Experiment gives unstrained Zn4RbAs3 (P4/mmm) a band gap of 0.58 eV (polycrystal, Arrhenius fit of intrinsic resistivity above 595 K).
Task: estimate the PBEsol result for Zn4RbAs3 in P4/mmm (+1.5% biaxial strain in the (001) plane).
Answer: calculated band gap 0.00 eV

Task: estimate the PBEsol result for copper thiogallate in P3m1 (+1% biaxial strain in the (0001) plane) (remark: doubtful).
Answer: mean distance to the nearest neighbour 2.257 Å and shortest distance from S to its first shell of neighbours 2.231 Å

Task: estimate the SCAN result for InBPSb in Pmm2.
Answer: density of states within about 0.2 eV of the Fermi level 0.432 states/eV per atom and mean Fermi velocity 7.124 10⁵ m/s

Q: What does SevenNet-0 (machine-learned potential) give for Zn5Se4Te in I-4m2 (+2% biaxial strain in the (100) plane, other dimensions held)?
A: The energy relative to the unstrained cell is 7.338 meV/atom and the mean in-plane stress, positive in tension is 2.264 GPa.

Experiment gives Zr3O (R-3c) a volume of 17.83 Å³/atom (diffraction).
Task: estimate the r²SCAN result for Zr3O in R-3c.
Answer: volume 18.0 Å³ per atom

Task: estimate the PBE+U result for VCaBO4 in Ccc2.
Answer: net moment 0.29 μB per atom

In experiments on unstrained TiCu (P4/mmm), the volume is 14.08 Å³/atom (diffraction).
Q: What does r²SCAN give for TiCu in Amm2 (-3% uniaxial strain along [100])?
A: The volume is 14.2 Å³ per atom.

Q: What does PBE give for RuCo4Cu in C2/m (-2.4% uniaxial strain along [100])?
A: The longest distance from Ru to its first shell of neighbours is 2.560 Å and the mean transverse strain is 0.556 %.